{"formula": "intermetallic ThAu2Al2", "sg": "#129", "xc": "PBEsol+SOC", "temperature coefficient of resistivity at 300 K [% per K]": 0.35, "electrical resistivity at 77 K [micro-ohm cm]": 5.4, "ρ_wire (8 nm, 300 K, best of three axes) [micro-ohm cm]": 35, "300 K current-weighted mean free path of conduction electrons [nm]": 6.5, "Drude scattering time τ at 300 K [fs]": 11, "Wiedemann–Franz electronic thermal conductivity at 300 K [W m⁻¹ K⁻¹]": 27}
{"formula": "barium cobalt rhodium oxide (BaCoRhO6)", "sg": "#1", "xc": "HSE", "high-frequency relative permittivity": 8.92, "refr. index": 2.99, "birefringence Δn": 1.452, "reflectivity below the band gap": 0.248, "electronic polarisability [Å³ per formula unit]": 22.0}
{"formula": "W2Se3S", "sg": "#187", "xc": "r²SCAN+SOC", "remark": "The undoped crystal's own electrons and holes change the coefficient by 10 μV/K or more up to 10¹⁸ per cm³ at 600 K and up to 10¹⁹ at 900 K, and the second set's often at heavier doping and lower temperature too. Those values, of which some even have their sign reversed, hang on the gap, and on giving electrons and holes the same relaxation time. r2SCAN usually makes a gap too narrow. HSE06 gives these bands a gap of 0.77 eV", "intrinsic carrier density at 300 K [cm^-3]": 6.8e+14, "intrinsic carrier density at 600 K [cm^-3]": 3.6e+17, "intrinsic carrier density at 900 K [cm^-3]": 3.6e+18}
{"formula": "Hf2S", "sg": "P63/mmc", "xc": "r²SCAN", "phonon energy at 50% accumulation of the 77 K electrical resistivity [meV]": 13}
{"formula": "strontium calcium fluoride (Sr2CaF6)", "sg": "#71", "xc": "r²SCAN", "vibrational Helmholtz free energy at 50 K [meV/atom]": 42, "vibrational Helmholtz free energy at 100 K [meV/atom]": 40, "vibrational Helmholtz free energy at 200 K [meV/atom]": 28, "vibrational Helmholtz free energy at 298 K [meV/atom]": 6, "vibrational Helmholtz free energy at 600 K [meV/atom]": -103, "vibrational Helmholtz free energy at 1000 K [meV/atom]": -307}
{"formula": "sodium samarium bromide (Na3SmBr6)", "sg": "#148", "case": "temp. 300 K", "xc": "r²SCAN+rVV10", "median mean free path of heat carriers [nm]": 10, "median speed of heat-carrying phonons [km/s]": 1.3, "median heat-carrier lifetime [ps]": 6.9}
{"formula": "barium yttrium scandium sulfide (Ba2YScS5)", "sg": "#36", "xc": "r²SCAN+rVV10", "1D u_rms(Ba) at 0 K [Å]": 0.039, "1D u_rms(Y) at 0 K [Å]": 0.040, "1D u_rms(Sc) at 0 K [Å]": 0.048, "1D u_rms(S) at 0 K [Å]": 0.053}
{"formula": "HP-KB3O5", "sg": "C2/c", "case": "holes", "xc": "r²SCAN+SOC", "remark": "The holes are so heavy that they may hop rather than move in bands, which the calculation assumes", "highest power factor normalised by the relaxation time at 300 K [×10¹⁰ W/(m K² s)]": 7.4, "highest power factor normalised by the relaxation time at 600 K [×10¹⁰ W/(m K² s)]": 8.5, "highest power factor normalised by the relaxation time at 900 K [×10¹⁰ W/(m K² s)]": 8.4}
{"formula": "PtSO4", "sg": "P42/m", "case": "at 600 K", "xc": "r²SCAN", "median mean free path of heat carriers [nm]": 37, "median speed of heat-carrying phonons [km/s]": 2.3, "median heat-carrier lifetime [ps]": 14}
{"formula": "magnesium chromium nitride (Mg2CrN3)", "sg": "#36", "xc": "r²SCAN", "V/N [A^3/atom]": 11.7}
{"formula": "(NH4)4Rh(NO3)Cl6", "sg": "#155", "xc": "r²SCAN+rVV10", "remark": "has imaginary modes; without LO-TO splitting", "highest phonon wavenumber at q = 0 (without LO–TO splitting) [cm^-1]": 3383}
{"formula": "barium scandium telluride (Ba3ScTe5)", "sg": "#193", "xc": "HSE06+SOC", "S (undoped, 300 K) [μV/K]": -1, "S (undoped, 600 K) [μV/K]": 1, "S (undoped, 900 K) [μV/K]": 3}
{"formula": "calcium aluminum phosphide (Ca5Al2P6)", "sg": "#55", "case": "temp. 300 K", "xc": "r²SCAN", "lattice thermal conductivity κ_L of an individual 100 nm crystallite along the a axis [W m⁻¹ K⁻¹]": 2.8, "phonon thermal conductivity in the b direction inside one 100 nm grain [W m⁻¹ K⁻¹]": 2.3, "c-axis κ_ph within one 100 nm crystallite [W m⁻¹ K⁻¹]": 4.5}
{"formula": "gold aluminum sulfide (AuAlS2)", "sg": "#166", "xc": "r²SCAN", "ω_max [cm^-1]": 504, "highest longitudinal-optic mode frequency at the Brillouin zone centre [cm^-1]": 504, "mean phonon frequency [cm^-1]": 242, "Debye characteristic temperature from the first moment of the phonon spectrum [K]": 465, "largest gap in the vibrational density of states (VDOS) [cm^-1]": 0, "vibrational energy at 0 K [meV/atom]": 45.1}
{"formula": "CuSnSbSe3", "sg": "#11", "xc": "HSE06+SOC", "S (undoped, 300 K) [μV/K]": -90, "S (undoped, 600 K) [μV/K]": -17, "S (undoped, 900 K) [μV/K]": -4}
{"formula": "nickel zinc silicide (Ni2Zn3Si)", "sg": "#227", "xc": "r²SCAN", "direction-averaged coefficient of linear thermal expansion (CLTE) at 300 K [ppm/°C]": 14.0, "linear thermal expansivity α averaged over the range 300–1000 K [ppm/°C]": 14.9, "α_L (full QHA, 300 K) [ppm/°C]": 15.2, "thermal expansivity due to electrons [ppm/°C]": 0.1, "Gruneisen constant at 300 K": 2.01, "isochoric temperature derivative of pressure at 300 K [MPa/K]": 6.2}
{"formula": "chalcopyrite copper indium telluride", "xc": "r²SCAN+rVV10", "mean coefficient of linear thermal expansion at 100 K [ppm/°C]": 5.7, "mean coefficient of linear thermal expansion at 200 K [ppm/°C]": 8.2, "mean coefficient of linear thermal expansion at 300 K [ppm/°C]": 8.8, "mean coefficient of linear thermal expansion at 400 K [ppm/°C]": 9.0, "mean coefficient of linear thermal expansion at 500 K [ppm/°C]": 9.1, "mean coefficient of linear thermal expansion at 700 K [ppm/°C]": 9.2, "lab value": "linear thermal expansion coefficient 9.29 10⁻⁶/K (300 K, quoted from Novikova)"}
{"formula": "barium aluminum selenide (BaAl2Se4)", "sg": "#66", "xc": "r²SCAN and r²SCAN+rVV10", "highest longitudinal-optic (LO) polar mode frequency [cm^-1]": 410}
{"formula": "SeS", "sg": "P1", "xc": "r²SCAN+rVV10", "ω_max [cm^-1]": 438, "mean phonon frequency [cm^-1]": 179, "Debye characteristic temperature from the first moment of the phonon spectrum [K]": 344, "largest gap in the vibrational density of states (VDOS) [cm^-1]": 73, "vibrational energy at 0 K [meV/atom]": 33.3, "c_v at 298 K [J/(g K)]": 0.413}
{"formula": "langasite-type BNGS", "case": "p-type carriers", "xc": "HSE06+SOC", "600 K Seebeck coefficient when doped to 1e+18 carriers per cubic centimeter [μV/K]": 770, "600 K Seebeck coefficient when doped to 1e+19 carriers per cubic centimeter [μV/K]": 572, "600 K Seebeck coefficient when doped to 1e+20 carriers per cubic centimeter [μV/K]": 374, "600 K Seebeck coefficient when doped to 1e+21 carriers per cubic centimeter [μV/K]": 178}
{"formula": "Cu2GaBS4", "sg": "#82", "xc": "r²SCAN", "pressure dependence ∂ν_i/∂P of the highest-frequency vibration [cm-1/GPa]": 8.1, "−∂ln ν/∂ln V for the topmost phonon mode": 1.37, "lowest mode Grüneisen constant from 50 cm-1 upwards": 0.5, "modulus of volume elasticity [GPa]": 101}
{"formula": "Cs3BiO3", "sg": "P213", "xc": "r²SCAN+rVV10 and r²SCAN", "Fröhlich α (holes)": 9.41, "effective longitudinal optical phonon frequency [meV]": 28}
{"formula": "barium yttrium zinc oxide (BaY2ZnO5)", "sg": "#62", "xc": "r²SCAN", "√⟨u_a²⟩ of Ba at 298 K [Å]": 0.084, "r.m.s. amplitude of vibration of barium parallel to the b axis at 298 K [Å]": 0.082, "298 K rms displacement ⟨u_c²⟩^(1/2) of barium atoms [Å]": 0.093, "√⟨u_a²⟩ of Y at 298 K [Å]": 0.061, "r.m.s. amplitude of vibration of yttrium parallel to the b axis at 298 K [Å]": 0.064, "298 K rms displacement ⟨u_c²⟩^(1/2) of yttrium atoms [Å]": 0.064}
{"formula": "MgB12C2", "sg": "C2/c", "case": "electrons", "xc": "HSE06+SOC", "900 K Seebeck coefficient when doped to 1e+18 carriers per cubic centimeter [μV/K]": -630, "900 K Seebeck coefficient when doped to 1e+19 carriers per cubic centimeter [μV/K]": -435, "900 K Seebeck coefficient when doped to 1e+20 carriers per cubic centimeter [μV/K]": -259, "900 K Seebeck coefficient when doped to 1e+21 carriers per cubic centimeter [μV/K]": -121}